How well do first-principles methods describe MnB4 (P21/c)?

Bulk modulus. Calculations give 292 GPa with PBE0, 281 GPa with MS2, 304 GPa with HSE06+D3, 286 GPa with r2SCANh, 271 GPa with BEEF-vdW, 287 GPa with r2SCAN0, 303 GPa with DFT (LDA), 278 GPa with DFT-r2SCAN, 290 GPa with DFT-PBEsol, 234 GPa with BLYP, Reuss's bound, as under hydrostatic pressure, 289 GPa with DFT-HSE06, 275 GPa with DFT-PBE, 268 GPa with rVV10 and 292 GPa with revTPSS. In the lab it is 254 GPa (monoclinic, Peierls-distorted, synchrotron powder X-ray diffraction in diamond anvil cell).